Calculated properties

| formula | space group | system | method | result | measured |
|---|---|---|---|---|---|
| NiPd8Fe2 | C2/m | - | EAM (force field) | lowest q = 0 optical phonon frequency ν_opt (minus sign if imaginary) 88.65 1/cm | - |
| Ta2ScLuO8 | P2 | - | r2SCAN meta-GGA | theoretical minimum direct band gap 4.605 eV | - |
| TiSi2O6 | C2 | +1.8% shear strain between [001] and [010] | r2SCAN meta-GGA | theoretical minimum direct band gap 4.830 eV | - |
| Nb4Ge4BiSb3 | I4mm | - | r2SCAN meta-GGA | volume per atom 19 Å3/atom | - |
| fcc Ar | Fm-3m | at 2 GPa | HSE06+BSE | binding energy of the first direct exciton 1.798 eV; optical gap (lowest bright exciton) 8.807 eV; n_BSE(589 nm) 1.508 | Ar (solid, Fm-3m) at ambient pressure: exciton binding energy 2.1 eV (single crystal, n=1 Frenkel exciton), refractive index 1.29 (at 488 nm, 60 K) |
| Mg2Cd5Te7 | R3m | - | DFT (PBEsol) | volume per atom 34 Å3/atom | - |
| alpha-ULi6O6 | - | - | HSE06 hybrid DFT | volume per atom 11 Å3/atom | ULi6O6 (R-3m): volume 11.35 Å³/atom (diffraction) |
| Ag2Pd5S | I4mm | - | r2SCAN meta-GGA | bulk modulus B 121 GPa | - |